Computed values

crystal & space group & method & remark & result & expt. \\
\hline
CaI₂ & P3̄m1 & AM05 & it relaxed far from the starting structure & mean atomic volume 63.8 Å³/atom & - \\
Ag₂GeS₃ & Cmc2₁ & PBE+D3 & - & calculated Eg^dir 0.65 eV & smallest direct gap 2.13 eV (powder, UV-vis diffuse reflectance) \\
chalcopyrite CuGaS2 & I-42d & vdW-DF3-opt2 & - & G (polycrystalline average) 35.4 GPa; aggregate Young's modulus 92.7 GPa; isotropic Poisson's ratio 0.309; C11 109 GPa; C12 65.5 GPa; C13 66.6 GPa & - \\
NaCrSi2O6 & C2/c & PBEsol, Reuss's bound at 300 K, on the crystal relaxed again in that & - & bulk modulus K 121 GPa & bulk modulus 134 GPa (with a fitted pressure derivative of 2.0, by high-pressure x-ray diffraction, on a single crystal) \\